Calculated properties

At the DFT-PBEsol level, monoclinic C4N2H12Br (P2_1/c) shows a volume of 9.1 Å³ per atom. Measurements on it find a volume of 9.16 Å³/atom (100 K, diffraction). According to DFT-PBEsol, a (010)-oriented surface of double perovskite ReInSr2O6 (slab thickness = 8.6 Å) has a workfunction of 3.89 eV. According to MS2, Cs2CeI3Br3 (P1) (remark: doubtful: it includes the strain energy of another functional's geometry) has an E_mix (ref. Cs2CeBr6 and Cs2CeI6, both P-3m1) of 4.774 meV per atom. According to DFT-PBEsol, a (001)-oriented surface of rock salt potassium bromide (slab thickness = 13.1 Å) has an absorbed-to-incident intensity ratio I_abs/I0 at 589 nm (free-standing film) of 0.000 % and an absorbed-to-incident intensity ratio I_abs/I0 at 193 nm (free-standing film) of 11.61 %. At the r2SCAN+SOC level, the (11-20) surface of CsPtF6 (R-3m) (12.0 Å film) shows a calculated band-gap energy of 0.00 eV. According to DFT-PBEsol, a neutral Zn interstitial in monoclinic Zn4HgSTe4 (Cm) (30-atom supercell, elemental reference states) has an E_f of 1.43 eV. At the PBEsol+D3(BJ) level, a (100)-oriented surface of tetragonal MgGa2Al2 intermetallic (I4/mmm) (slab thickness = 10.3 Å) (remark: doubtful) shows a N(E) within ~0.2 eV of EF of 0.383 states/eV per atom. At the DFT-HSE06 level, monoclinic magnesium rhodium cobalt antimonide Mg2RhCoSb2 (C2/c) shows a N(E) within ~0.4 eV of EF of 0.257 states/eV per atom, a spin polarization ratio near the Fermi energy of -0.35 % and a maximum site-projected spin moment of 1.898 Bohr magnetons. At the rMS-RPBEl level, cubic strontium calcium ruthenium hydride SrCaRuH6 (F-43m) shows an E_mix (ref. Sr2RuH6 and Ca2RuH6, both Fm-3m) of 10.10 meV per atom. At the MS1 level, cubic AgScKFrCl6 (F-43m) shows a formation energy from the elements of -1.86 eV atom⁻¹. At the DFT-r2SCAN level, Zn substituting for Si (site 1 of 2) in orthorhombic iron disilicide (FeSi2) (Cmce) (substituted fraction x = 1/16) shows a unit-cell parameter a of 9.852 angstrom, a unit-cell edge length b of 7.755 angstrom, a lattice parameter c of 7.799 angstrom, an average distance from the dopant site to its 9 nearest neighbors of 2.478 angstrom and a per-atom volume change ΔV/V0 of 1.595 %. According to DFT-PBEsol, cubic Pb4NaB3N6 (Im-3m) has a bulk modulus B0 of 83 GPa.